DFT results

cubic MgCr5O8 in F-43m, no. 216 was studied in PBEsol+SOC, where its maximum local spin moment equals 3.471 μB and its maximum on-site orbital magnetic moment (absolute value) equals 0.041 μB. Within MVS, cubic Zr2Mn6B in Fm-3m, no. 225 (uud state) is found to have a maximum local spin moment of 2.873 μB. rhombohedral NaHoO2 in R-3m, no. 166 was studied in r2SCAN0, where its maximum local spin moment equals 3.937 μB. Within HSE06, tetragonal MnAc2O4 in I4/mmm, no. 139 is found to have a maximum local spin moment of 4.305 μB. Within PBEsol, GdVO4 in P4/nbm is found to have a maximum local spin moment of 6.885 μB. Within HSE06, Ruddlesden-Popper Sr2FeO4 (up-down-up-down spin configuration) is found to have a maximum local spin moment of 3.452 μB. As measured, Sr2FeO4 (I4/mmm) has an ordered moment of 3.5 μB (for Fe, the largest in a cycloid that falls to 1.9 μB, at 1.8 K, by neutron diffraction, on a powder). orthorhombic KU2S6 in Immm, no. 71 was studied in HSE06, where its maximum local spin moment equals 1.802 μB. Within PBE+U, orthorhombic Na3Li5MnO6 in Cmc21, no. 36 is found to have a maximum local spin moment of 2.970 μB. tetragonal MnNb2O6 (manganese niobate) in P42/mnm, no. 136 (lattice fixed to that of CuNb2O6) was studied in r2SCAN, where its maximum local spin moment equals 4.197 μB. Within PBEsol, monoclinic RbRuO3 in P21/c, no. 14 (remark: not the ground state; doubtful) is found to have a maximum local spin moment of 0.110 μB. monoclinic LiY2RuO6 in C2/m, no. 12 (pressurized to 20 GPa) was studied in r2SCAN, where its maximum local spin moment equals 1.999 μB. orthorhombic VSe5 in Cmcm, no. 63 (spins antiparallel between neighbouring (001) planes) was studied in rev-vdW-DF2, where its maximum local spin moment equals 1.068 μB and its total energy referenced to the ferromagnetically initialised calculation equals -1.23 meV per V atom. Within vdW-DF-C09, monoclinic VOI in P2/c, no. 13 is found to have a maximum local spin moment of 1.627 μB. Within HLE17, trigonal Li2MoF6 (lithium hexafluoromolybdate(IV)) in P312, no. 149 (-1.5% biaxial (0001) strain at constant perpendicular cell length) is found to have a maximum local spin moment of 1.775 μB. trigonal VPtS4 in P-3m1, no. 164 was studied in rev-vdW-DF2, where its maximum local spin moment equals 1.115 μB. Within LDA, Cs4IrS4 in C2/m (remark: not the ground state; doubtful: the run may have ended in a false, metastable or unconverged electronic or spin state) is found to have a maximum local spin moment of 0.005 μB.